Volume, by material and method

Zr6Co23 (Fm-3m). Calculations give 12.92 Å³/atom with r2SCAN+rVV10 and 13.05 Å³/atom with r2SCAN meta-GGA. Measurements give 13.17 Å³/atom (diffraction).

Sr(ClO2)2 (Ccce). Calculations give 15.5 Å³/atom with r2SCAN+D3(BJ), 15.24 Å³/atom with PBEsol+D3 and 16.15 Å³/atom with r2SCAN meta-GGA. Measurements give 16.28 Å³/atom (293 K, diffraction).

Eu2SiN3 (Cmce). Calculations give 13.94 Å³/atom with r2SCAN meta-GGA and 13.79 Å³/atom with r2SCAN+rVV10. Experiment gives 13.94 Å³/atom (200 K, diffraction).

Cu2OCl2 (Fddd). Calculations give 17.01 Å³/atom with r2SCAN+rVV10, 17.65 Å³/atom with r2SCAN meta-GGA and 17.59 Å³/atom with DFT (PBEsol). Experiment gives 17.32 Å³/atom (293 K, diffraction) and 17.38 Å³/atom (diffraction).

Ce3TaO6Cl3 (P63/m). Calculations give 14.92 Å³/atom with DFT (PBEsol) and 15.81 Å³/atom with PET-OMat-S (machine-learned potential). Experiment gives 15.49 Å³/atom (diffraction).

C8H6Br2Cu2N4 (P21/c). Calculations give 12.26 Å³/atom with r2SCAN+rVV10. Measurements give 12.88 Å³/atom (296 K, diffraction).

C20H16Br2 (P-1). Calculations give 10.65 Å³/atom with HSE06+D3, 10.15 Å³/atom with r2SCAN+rVV10 and 10.25 Å³/atom with r2SCAN+D3(BJ). Experiment gives 10.60 Å³/atom (133 K, diffraction).

Cs2O (R-3m). Calculations give 37.23 Å³/atom with HSE06 hybrid DFT, 39.15 Å³/atom with PET-OMat-S (machine-learned potential) and 39.23 Å³/atom with DFT (PBE). Measurements give 33.10 Å³/atom (diffraction).